DFT results

orthorhombic Ca₂PbO₄ (calcium plumbate) (space group Pbam) by MACE-MPA-0 (machine-learned potential) -> ΔEf -2.3 eV atom⁻¹
cubic CuV₂S₄ (space group Fd-3m), at 6 gigapascals by DFT-PBEsol -> mean density of states in a window of roughly ±0.4 eV centred on EF 0.738 states/eV per atom, largest atomic spin magnetic moment 0.000 Bohr magnetons
MnNiS2 (space group R-3m) by DFT-PBEsol (remark: doubtful) -> mean atomic volume 14 Å^3/atom
monoclinic WTa₅N₆ (space group C2/m), at the lattice parameters of WMo₅N₆ by DFT-r2SCAN -> mean density of states in a window of roughly ±0.4 eV centred on EF 0.277 states/eV per atom
NiAs-type PtSb (space group P63/mmc) by MACE-MPA-0 (machine-learned potential) -> bulk modulus K 120 GPa
monoclinic In₃Cu₅O₄ (space group C2), +2.25% equibiaxial strain in (100) by HSE06+D3(BJ) (remark: doubtful: the step to a band edge, which was taken from another method's bands, may not hold here) -> theoretical band gap 0.5 eV
W3MoSe6Te2 (space group Pm), -2.4% biaxial strain in the (001) plane by PBE+D3(BJ) -> theoretical band gap 0.8 eV
VFe6Co5 (space group Cmmm), +4.5% shear strain between [100] and [010] by revPBE (remark: doubtful) -> mean density of states in a window of roughly ±0.4 eV centred on EF 0.769 states/eV per atom, spin polarization near EF -43.12 %, largest atomic spin magnetic moment 2.826 Bohr magnetons
CsCl-type indium monotelluride by PBE+D3(BJ) -> bulk modulus K 44 GPa; vs observed: bulk modulus = 90.2 GPa (8-coordinate, high-pressure phase)
LaFeS3 (space group Pm-3m) by DFT-r2SCAN -> mean density of states in a window of roughly ±0.2 eV centred on EF 0.554 states/eV per atom, spin polarization near EF -61.25 %, largest atomic spin magnetic moment 2.900 Bohr magnetons
rhombohedral ordered Mg₀.₇₅Zn₀.₂₅O (space group R-3m), -0.5% axial strain in the [0001] direction by DFT-PBE -> theoretical band gap 3.2 eV
cubic Zr₃SiC₄ (space group P-43m) by DFT-PBEsol -> mean atomic volume 15 Å^3/atom
tetragonal LuAgSSe (space group I4₁md) by PBE+D3(BJ) -> mean atomic volume 22 Å^3/atom
tetragonal Sr₂ZrNbO₆ (space group P4/mmm) by WC -> density of states at the Fermi energy 0.246 states/eV per atom
tetragonal ordered Sc₀.₅Ga₀.₅N (space group P-4m2), +4.5% axial strain in the [100] direction by DFT-PBEsol -> mean atomic volume 13 Å^3/atom
orthorhombic Ba₄Ti₂PtO₁₀ (space group Cmce), +3% uniaxial deformation along [010], cell otherwise fixed by DFT-PBEsol -> theoretical direct gap Eg,dir 2.016 eV
orthorhombic CoNiB (space group Fmmm) by DFT-PBEsol -> mean atomic volume 8 Å^3/atom
cubic perovskite strontium hafnate, at 4.5 gigapascals by MACE-MPA-0 (machine-learned potential) -> mean atomic volume 14 Å^3/atom
tetragonal barium titanate (space group P4mm) by DFT-PBEsol -> cell parameter a 3.957 angstrom, cell parameter along the c axis 4.053 angstrom, ρ 6.102 g/cm3, mean nearest-neighbour (NN) spacing 2.084 angstrom, shortest Ti–neighbor distance in the first coordination shell 1.837 angstrom, d_max from Ti to its first coordination shell 2.216 angstrom; vs observed: a = 3.993, c = 4.037 Å (295 K, powder XRD), density = 6 g/cm³ (perovskite, approximate)
tetragonal ZrO₂ (zirconia) (space group P4₂/nmc) by DFT-PBE -> lowest Γ-point phonon frequency excluding acoustic modes (imaginary reported as negative) 73.71 cm⁻¹, direction-averaged optical dielectric constant 5.471, zero-frequency electronic refractive index (directional average) 2.339, birefringence (ne − no) -0.160; vs observed: electronic permittivity = 4.9 (tetragonal, orientation average); ZrO2 (baddeleyite, P21/c): size of the birefringence = 0.07 (single crystal, at 589 nm); ZrO2 (tetragonal, P42/nmc): refractive index = 2.05 (film, visible region, approximate)
rhombohedral ScInO₃ (space group R32), +2% equibiaxial strain in (0001) by DFT-PBE -> energy difference ΔE with respect to the unstrained lattice 9.863 meV/atom, ⟨σ∥⟩ (tension positive) 5.995 GPa
orthorhombic ordered Hf₀.₅Ti₀.₅Si₀.₅Ge₀.₅ (space group Pmmm) by DFT-PBEsol -> mean atomic volume 16 Å^3/atom
rhombohedral NaH₆SO₆F (space group R3) by DFT-PBE -> hole effective mass mh* harmonically averaged over directions 4.828 mₑ
tetragonal V₂AlO₄ (space group I4₁/amd), -0.5% equibiaxial strain in (001) by DFT-PBE -> magnetic moment 0.0 μB per atom
CoSi (space group Fm-3m) by rSCAN -> ΔEf 0.3 eV atom⁻¹; vs observed: CoSi (P213): formation enthalpy = -100 kJ/mol (298 K)
tetragonal ZrAl (space group P4/mmm), +0.8% axial strain in the [001] direction by revTPSS -> mean atomic volume 19 Å^3/atom
rhombohedral ScGa₂AlS₆ (space group R3) by SevenNet-l3i5+D3(BJ) (machine-learned potential) -> mean atomic volume 18 Å^3/atom
trigonal ordered Na₀.₇₅Li₀.₂₅S (space group P-3m1), -2.4% equibiaxial strain in (0001) by mBJ -> theoretical direct gap Eg,dir 2.398 eV
rhombohedral AgCu₂Sn (space group R-3m), at 4.5 gigapascals by DFT-r2SCAN -> mean density of states in a window of roughly ±0.2 eV centred on EF 0.212 states/eV per atom
cubic RuAl (ruthenium aluminide) (space group Pm-3m), at the lattice parameters of NiAl by DFT (LDA) -> Poisson's ratio from the Hill-averaged bulk and shear moduli 0.304, longitudinal sound speed in the polycrystalline material 8.179 km s⁻¹, polycrystalline transverse sound velocity 4.341 km s⁻¹, θD from elastic constants 641.5 K; vs observed: unstrained RuAl (Pm-3m): Poisson's ratio = 0.28 (polycrystal, experimental column of Table 8)
rhombohedral ScBiO₃ (space group R3c) by PW91 -> theoretical band gap 2.9 eV
monoclinic ordered In₀.₅GaAl₀.₅S₃ (space group Cm) by DFT-PBE -> theoretical direct gap Eg,dir 1.115 eV